We ran r²SCAN+U+rVV10 on orthorhombic Pb2Cu3O2(NO3)2(SeO3)2 (space group Cmc21, no. 36) and found that its magnitude of the Cu spin magnetic moment with spin-orbit coupling is 0.67 Bohr magnetons and its total spin magnetic moment with spin-orbit coupling is 2.99 μB per formula unit.
When tetragonal Ba2Cu3AmO6 (space group P4/mmm, no. 123) is calculated with r²SCAN+U, the mean atoms-in-molecules (AIM) charge on Ba is 1.54 e, the mean atoms-in-molecules (AIM) charge on Cu is 0.84 e, the mean atoms-in-molecules (AIM) charge on Am is 2.10 e and the mean atoms-in-molecules (AIM) charge on O is -1.28 e.
We ran r²SCAN on YSc2AlO (space group P4/mmm) and found that its mean atomic volume is 18.2 Å³/atom.
When C30H16N4 (space group P-1) is calculated with r²SCAN+rVV10, the effective mass of electrons is 2.40 mₑ.
When monoclinic Cu2NiGeSe4 (space group C2, no. 5) is calculated with r²SCAN, the copper 3d density of states at the Fermi energy per eV per copper atom is 0.050, the nickel 3d density of states at the Fermi energy per eV per nickel atom is 0.33, the germanium 4s density of states at the Fermi energy per eV per germanium atom is 0.029, the germanium 4p density of states at the Fermi energy per eV per germanium atom is 0.013 and the selenium 4p density of states at the Fermi energy per eV per selenium atom is 0.065.
Experiment gives Ba5Dy8Zn4O21 (I4/m) a volume of 14.36 Å³/atom (diffraction). We ran r²SCAN on tetragonal Ba5Dy8Zn4O21 (space group I4/m, no. 87) and found that its mean atomic volume is 14.2 Å³/atom.
When monoclinic C3H2AgN3O2 (space group P21/c, no. 14) is calculated with HSE, the computed minimum direct band gap is 2.75 eV and the computed E_g^SOC is 2.72 eV.
When monoclinic BaZrSiO5 (space group C2/c, no. 15) is calculated with r²SCAN, the m_h* (2° from a*) is 1.8 mₑ, the hole band mass in a direction inclined at 2° to [001] is 2.6 mₑ and the b-axis hole mass m_h,b is 9.8 mₑ.
We ran r²SCAN on triclinic Bi14MoO24 (space group P1, no. 1) and found that its computed electronic band gap is 3.15 eV.
When tetragonal Nb5Mo4Pt (space group P4/mmm, no. 123) is calculated with r²SCAN, the computed electronic band gap is 0.00 eV.
We ran r²SCAN+U on rhombohedral UPuO4 (space group R-3m, no. 166) and found that its mean atomic volume is 13.5 Å³/atom.
We ran r²SCAN on monoclinic Zr2Ta4C3As3 (space group C2/c, no. 15) and found that its mean atomic volume is 14.8 Å³/atom.
We ran r²SCAN on orthorhombic CsMgZnF6 (space group Imma, no. 74) and found that its mean atomic volume is 15.1 Å³/atom.
We ran r²SCAN+U on infinite-layer SrFeO2 (space group P4/mmm) and found that its V_zz at the Sr nucleus is -4.03 ×10²¹ V/m², its asymmetry parameter η of the Sr EFG tensor is 0.00, its magnitude of e²qQ/h at the Sr site is 29.7 MHz, its highest Sr NQR frequency is 4.96 MHz, its V_zz at the Fe nucleus is 3.92 ×10²¹ V/m² and its asymmetry parameter η of the Fe EFG tensor is 0.00.
We ran r²SCAN on ScHf2Mn9 (space group P1) and found that its nearest-neighbour Mn–Mn distance is 2.48 Å, its Hf–Mn nearest-neighbor distance is 2.89 Å and its Sc–Mn nearest-neighbor distance is 2.90 Å.
We ran r²SCAN on monoclinic CaSc4Se5 (space group C2/m, no. 12) and found that its wavelength at the reflectance minimum is 480 nm and its reflectivity at the bottom of the spectral dip is 6 %.